Calculations on a neutral Va_Se center in Ti2S3Se in P3m1, no. 156 (24-site supercell) with r2SCAN (remark: doubtful) yield a density of states within about 0.4 eV of the Fermi energy of 0.397 states/eV per atom.
Calculations on Pd2CoFe(1 1 0) surface in Pmmm, no. 47 (film thickness 8.8 Å) with LDA (remark: doubtful: it includes the strain energy of another functional's geometry) yield an E_surf of 2.1 J/m².
With PET-OMat-S (machine-learned potential), we obtain for the (110) surface of antifluorite K2PtCl6 in Fm-3m (6.9 Å film) an E_surf of 0.1 J/m².
With rev-vdW-DF2, we obtain for a nanosheet of alpha-GeSe in Pnma, no. 62 (3-layer) (remark: doubtful) a cleavage energy of 0.5 J/m².
Calculations on CdCu2Zr in Fm-3m, no. 225 with PBE yield a density of states within about 0.4 eV of the Fermi energy of 0.398 states/eV per atom.
Calculations on Al6In3CN8 in P1, no. 1 (large pair separation) with r2SCAN (remark: doubtful: the reference from which the result counts may be unsound) yield an E(pair) − E(isolated defects) of -0.063 eV.
Calculations on HfO2(1 0 0) surface in P4_2/nmc, no. 137 (film thickness 5.4 Å) with LDA yield a conduction band minimum below the vacuum level of 2.5 eV. When HfO2 (phase not stated) is measured, the electron affinity is 2.7 eV.
With MACE-MPA-0 (machine-learned potential), we obtain for SnPb3Ge4Si4 in Cm a bulk elastic modulus of 51 GPa.
With PBE+D2, we obtain for CoPd in P3m1 a density of states within about 0.4 eV of the Fermi energy of 1.005 states/eV per atom, a spin polarization near E_F of -65.84 % and a largest on-site spin moment of 2.018 Bohr magnetons. In the lab, CoPd (phase not stated) shows an ordered moment of 2 μB (for Co, neutron diffraction).
Calculations on Pd2Si in P-62m with PBE yield a unit cell dimension a of 6.535 Å, a lattice constant c of 3.516 Å, a density of 9.229 g/cc, a mean distance to the closest neighbouring atom of 2.485 Å and a shortest interatomic distance of 2.434 Å. In experiments on it, a = 6.49, c = 3.45 Å (C22 type) and the density is 9.46 g/cm³ (hexagonal, large cell).
Calculations on a nanosheet of WSeTe in P6_3mc, no. 186 (3-layer) with r2SCAN (remark: doubtful) yield a valence band maximum below the vacuum level of 5.5 eV.
With LDA, we obtain for orthorhombic NiGe in Pnma a volume of 13 Å3/atom. In the lab, it shows a volume of 13.40 Å³/atom (diffraction).